First-principles data

DyThAsS2 (Pnma), (101) surface
functional: r2SCAN
surface energy: 0.59 J/m2

H–Si–NH–Si(O)–Cl dimers
functional: VASP (PBE, initial state)
Si 2p shift of the right atom: 1.02 eV

Y4Zr3O12 (P-1)
functional: r2SCAN+rVV10
calculated band gap: 4.70 eV

Cs2WBr6 (Fm-3m, No. 225)
functional: vdW-DF-cx
volume: 33.0 Å³/atom
observed: volume 34.34 Å³/atom (diffraction)

α-Dy2S3
functional: r2SCAN
volume: 21.4 Å³/atom
observed: volume 21.38 Å³/atom (diffraction)

GaIn3P4/Si with a cation-terminated interface at +0% strain
functional: VASP (PBE)
remark: positive if it keeps its carrier in the second material
valence band offset: 0.355 eV
conduction band offset: -0.158 eV

Mg2Si (Pnma), (100) surface
functional: RPBE
adsorption energy of H by RPBE: 0.19 eV

Si: silicon with 1 B added and 4 Si removed, in charge state −2, structure 88e79d
functional: our DFT code (PBEsol)
energy from the start: -0.55 eV

TiCl2 (R-3m, No. 166)
functional: HSE06+D3
energy of formation: -1.75 eV/atom
observed: TiCl2 (P-3m1): formation enthalpy -513.8 kJ/mol (298 K)

Si with 10% Ge, doped with 10^19.25 cm⁻³ B, grown at 800 °C
functional: our DFT code (r2SCAN)
log10 of the holes per cm³: 19.25
acceptor level: 0.0254 eV

PbMg2I6 (P-3m1, No. 164)
functional: r2SCAN, of the electrons alone
refractive index: 2.139
birefringence: 0.183

Ga2SiO5 (P-1, No. 2)
functional: PBEsol
net moment: 0.00 μB/atom

Al4GeO2(AsO4)4 (P1)
functional: r2SCAN
calculated band gap: 4.09 eV

ZnAl8As9 (I-4m2), (100) surface, another cut
functional: r2SCAN
work function: 5.65 eV

SbO(AsO4) (C2/c, No. 15)
functional: r2SCAN+rVV10, averaged at 300 K
mean hole mass: 4.34 mₑ

Cs3BiCl6 (P21/c, No. 14)
functional: HSE06
calculated least direct gap: 5.10 eV

YOsSi (P-62m, No. 189)
functional: r2SCAN
energy of formation: -0.67 eV/atom

hydrogen at 275 °C in copper with 20000 ppm added titanium
functional: our DFT code (LDA)
migration barrier: 0.406 eV
trap's binding energy: 0.118 eV
log10 of the apparent Sieverts' constant in mol/(m³ Pa^½): -1.68
log10 of the permeability in mol/(m s Pa^½): -12.06

TlCu5Se3 (P42/mnm, No. 136), element: Cu, temperature: 600, vacancies: 4
functional: PET-MAD corrected by r2SCAN, by classical dynamics
log10 of Cu's tracer diffusion coefficient (or its upper limit) at 600 K with 4% of its sites empty, in dynamics under a potential corrected by DFT: -6.09 cm²/s
activation energy of Cu's diffusion with 4% of its sites empty, in dynamics under a potential corrected by DFT: 0.41 eV

NpO3 (C2/c, No. 15)
functional: r2SCAN
largest atomic moment: 0.93 μB
magnetisation: 0.00 T
lead of parallel spins over the best other order: -20.1 meV per magnetic atom

LaRhAs (I41md, No. 109)
functional: PBE
net moment: 0.00 μB/atom

spinel ZnSc2S4
functional: r2SCAN
electronic permittivity by r2SCAN: 6.80

Bi2CdO6 (P-31m, No. 162)
functional: r2SCAN+rVV10
net moment: 0.00 μB/atom

V2BN (Cmcm, No. 63)
functional: r2SCAN+rVV10
calculated band gap: 0.00 eV